Computed values

crystal & symmetry & case & experimental value & functional & remark & result \\
\hline
monoclinic BaTa$_{3}$O$_{6}$ & Cm, no. 8 & - & - & DFT-PBEsol & - & unit-cell edge length a 7.282 Å; unit-cell parameter b 12.18 Å; c-axis length 2.849 Å \\
orthorhombic HfTiSi$_{2}$ & Pmc2$_{1}$, no. 26 & tantalum-on-titanium substitution (TaTi), 25% Ta-doped & - & DFT-r2SCAN & doubtful: the average over energy may be far from the value at the Fermi level itself, and can even change the other way & near-Fermi-level density of states (DOS, window half-width ≈ 0.4 eV) 0.340 states/eV per atom \\
monoclinic Al$_{2}$B$_{3}$P$_{5}$ & Cm, no. 8 & mercury-on-boron substitution (HgB) (site 3 of 3), 1 out of 9 & - & DFT-PBEsol & - & substitution energy 1.7 eV \\
monoclinic Y$_{2}$ScGaN$_{4}$ & Cm, no. 8 & (010) facet, 8.1 Å thick film & - & HSEsol & - & EA 2.6 eV \\
β-GaS & - & neutral gallium-on-sulfur antisite (GaS), periodic cell with 32 atoms & - & DFT (LDA) & doubtful: the moment doesn't fit the electron count, so bands are partly filled on this k-mesh & net μ$_{spin}$ per cell 0.555 μB; highest spin moment of any atom 0.172 μB \\
orthorhombic Mg$_{2}$Zn$_{2}$SnSiO$_{8}$ & Imm2, no. 44 & - & - & r2SCAN+D3(BJ)-ATM & - & mean clamped-ion dielectric constant 3.621; direction-averaged n(0) 1.903 \\
rhombohedral MoF$_{3}$ & R$\bar{3}$c, no. 167 & - & a = 5.208 Å (VF3 type, rhombohedral, powder, Debye-Scherrer X-ray diffraction) & DFT-PBEsol & - & unit-cell edge length a 5.341 Å; c-axis length 14.26 Å \\
tetragonal ZrCuInBi & P4/nmm, no. 129 & - & - & optB88-vdW & - & theoretical electronic band gap 0.0 eV \\
hexagonal Ga$_{2}$TeSe & P6$_{3}$mc, no. 186 & two-dimensional structure, layer count 3 & GaTe0.5Se0.5 (alloy, monoclinic, C2/m): band gap 1.8 eV (nanostructure, photoluminescence) & HSE06@PBE & - & theoretical direct band gap 1.344 eV \\
tetragonal TiNbC$_{2}$ & P4/mmm, no. 123 & (110) facet, 11.0 Å thick film & - & DFT-PBEsol & - & mean NN distance 2.122 Å; slab thickness between the outermost nuclei 8.857 Å; shortest interatomic distance 2.049 Å \\
tetragonal LiLaVO$_{4}$ & P4/nmm, no. 129 & (100) facet, 3.8 Å thick film & - & DFT-PBE & - & vacuum work function 2.6 eV \\
tetragonal SnSi$_{2}$Ge$_{3}$ & I$\bar{4}$m2, no. 119 & (100) facet, 4.0 Å film with H-terminated surfaces & - & PET-OMat-S (machine-learned potential) & - & surface energy γ relative to the bulk crystal and gas-phase H$_{2}$ 0.187 J/m² \\
orthorhombic Co$_{3}$Ir & Pmm2, no. 25 & - & - & DFT-r2SCAN & - & near-Fermi-level density of states (DOS, window half-width ≈ 0.4 eV) 0.857 states/eV per atom; spin polarization near E$_{F}$ -47.60 %; highest spin moment of any atom 2.070 μB \\
L10 TiGa & P4/mmm, no. 123 & - & - & SCAN & - & near-Fermi-level density of states (DOS, window half-width ≈ 0.2 eV) 0.587 states/eV per atom; Fermi-surface average of v$_{F}$ 4.943 10⁵ m/s \\
TlInS$_{2}$-II & - & (11$\bar{2}$0) facet, 7.7 Å thick film & - & DFT-PBEsol & - & mean NN distance 2.632 Å; slab thickness between the outermost nuclei 6.646 Å; shortest interatomic distance 2.473 Å \\
monoclinic Ga$_{3}$AlN$_{4}$ & Pm, no. 6 & - & Al0.25Ga0.75N (alloy, amorphous): optical gap 4.1 eV (film, from transmission cutoff near 300 nm, UV-visible transmission) & DFT-PBEsol & - & theoretical electronic band gap 2.4 eV \\